Q: What does HSE12s give for a thin (010)-oriented layer of Ni5Si (thickness t ≈ 11 Å)?
A: The magnetic moment is 0.74 μB per atom.

Q: What does HISS give for a (111)-oriented surface of MoO2 (molybdenum dioxide) (space group Fm-3m, #225) (slab thickness = 8.5 Å)?
A: The magnetic moment is 0.67 μB per atom.

Task: estimate the DFT (PBEsol) result for the FeNi2 (101) surface (space group I4_1/amd, #141) (slab thickness = 10.3 Å).
Answer: magnetic moment 1.37 μB per atom

Q: What does PBEsol+SOC give for Cs2KCr3Te6 (space group C2/m, #12)?
A: The magnetic moment is 0.75 μB per atom.

Q: What does DFT (LDA) give for BaSrIrBiO6 (space group P1, #1)?
A: The magnetic moment is 0.13 μB per atom.

Q: What does hybrid DFT (HSE06) give for the Co2PtNi2 (110) surface (space group I4/mmm, #139) (slab thickness = 3.6 Å) (remark: doubtful: the cells may be in different spin or electronic states, so their differences needn't come from the stated change)?
A: The magnetic moment is 1.29 μB per atom.

Task: estimate the EV93 result for KLiMnCl6 (space group P312, #149).
Answer: magnetic moment 0.33 μB per atom

Task: estimate the DFT (LDA) result for the MnRuCoSn (110) surface (space group F-43m, #216) (slab thickness = 8.6 Å).
Answer: magnetic moment 0.92 μB per atom

Q: What does HSEsol give for the (11-20) surface of CsCrTe2 (space group R-3m) (6.2 Å film)?
A: The magnetic moment is 0.75 μB per atom.

Task: estimate the DFT (r2SCAN) result for the H2MnOCl2 (100) surface (space group Pnma, #62) (slab thickness = 13.3 Å).
Answer: magnetic moment 0.83 μB per atom

Q: What does DFT (PBEsol) give for the RbUAuTe3 (110) surface (space group Cmcm, #63) (slab thickness = 12.5 Å)?
A: The magnetic moment is 0.33 μB per atom.

Task: estimate the hybrid DFT (HSE06) result for VHf2Se4S2 (space group C2/m, #12).
Answer: magnetic moment 0.11 μB per atom

Task: estimate the DFT (r2SCAN) result for the (110) surface of TaCo2Ga (space group Fm-3m) (6.2 Å film).
Answer: magnetic moment 0.25 μB per atom

In experiments on FeCo2Ga (Fm-3m), the saturation moment per atom is 1.292 μB.
Q: What does r2SCAN+SOC give for L21 FeCo2Ga?
A: The magnetic moment is 1.29 μB per atom.

Task: estimate the DFT (PBEsol) result for a thin (0001)-oriented layer of FeCo4 (slab thickness ca. 8 Å, Miller indices {111} referred to the underlying cubic lattice).
Answer: magnetic moment 1.94 μB per atom

Q: What does hybrid DFT (HSE06) give for the (100) surface of Zr2TiGa2 (space group P4/mbm) (7.0 Å film)?
A: The magnetic moment is 0.50 μB per atom.

Task: estimate the r2SCAN+rVV10 result for a two-dimensional (2D) nanosheet of MnCoTe2 (space group P-4m2, #115) (2-layer).
Answer: magnetic moment 1.47 μB per atom

Q: What does DFT (r2SCAN) give for the ScVAu4 (101) surface (space group P4/mmm, #123) (slab thickness = 12.8 Å)?
A: The magnetic moment is 0.44 μB per atom.

Q: What does DFT (PBEsol) give for a thin (10-10)-oriented layer of Ti2Sn (~8 Å thick, outermost Sn replaced by Ga)?
A: The magnetic moment is 0.15 μB per atom.

Q: What does N12-SX give for a (001)-oriented surface of MnO2 (manganese dioxide) (space group Fd-3m, #227) (slab thickness = 8.0 Å) (remark: not the ground state)?
A: The magnetic moment is 1.00 μB per atom.

Task: estimate the DFT (PBEsol) result for Ba2UNiO6 (space group Fm-3m, #225) (remark: doubtful).
Answer: magnetic moment 0.20 μB per atom

Q: What does BEEF-vdW give for a thin (001)-oriented layer of RuFeIr3 (~10 Å thick, indexed on the ordered crystal's axes)?
A: The magnetic moment is 0.34 μB per atom.

Task: estimate the BEEF-vdW result for MnCo2Ni (space group P4/mmm, #123).
Answer: magnetic moment 1.70 μB per atom

Q: What does TM give for the Sr2Ni3 (10-10) surface (space group P-3m1, #164) (slab thickness = 3.5 Å)?
A: The magnetic moment is 0.28 μB per atom.

Task: estimate the HSE06+D3(BJ) result for a two-dimensional (2D) nanosheet of UO2Br (space group Cmcm, #63) (2-layer).
Answer: magnetic moment 0.25 μB per atom

Task: estimate the DFT (PBEsol) result for URuGa (space group P-62m, #189).
Answer: magnetic moment 0.48 μB per atom

Q: What does DFT (PBEsol) give for a thin (101)-oriented layer of EuRu2As2 (~8 Å thick, outermost As replaced by Si)?
A: The magnetic moment is 1.37 μB per atom.

Q: What does DFT (r2SCAN) give for the (100) surface of PdNi4 (space group C2/m) (3.6 Å film)?
A: The magnetic moment is 0.79 μB per atom.

Task: estimate the SOGGA result for Rh3Co5 (space group I-4m2).
Answer: magnetic moment 1.28 μB per atom

Q: What does DFT (PBEsol) give for Ni2Pt2Ag5 (space group Immm, #71)?
A: The magnetic moment is 0.08 μB per atom.

Task: estimate the HSE12 result for the KFeMo2O8 (10-10) surface (space group P-3m1, #164) (slab thickness = 9.8 Å).
Answer: magnetic moment 0.42 μB per atom

Task: estimate the HISS result for a (110)-oriented surface of Cs2RuCl6 (cesium hexachlororuthenate(IV)) (space group Fm-3m, #225) (slab thickness = 7.2 Å).
Answer: magnetic moment 0.22 μB per atom